Compound	Space group	Case	Theory	Remark	Theoretical band gap [eV]	experimental value
full-Heusler NbFe₂Al	-	-	DFT (LDA)	doubtful: the gap is so narrow that the bands may be crossed or inverted	0.14	-
AlSb	F-43m	-	DFT-HSE06	-	1.75	band gap 1.6 eV
ZnS	F-43m	on the lattice of ZnSe	DFT-HSE06	-	2.75	unstrained ZnS (zincblende, F-43m): band gap 3.7 eV (300 K)
WIr2Cu	P4/mmm	on the lattice of WIr2Al	DFT-PBE	-	0.00	-